Calculated properties

Sr(H2PO4)2·H2O (P-1) by r2SCAN+rVV10 => volume 10.8 Å³ per atom; vs observed: volume 10.60 Å³/atom (diffraction)
orthorhombic Li2Si2O5 (No. 41) by r²SCAN => total magnetic moment per atom 0.00 μB per atom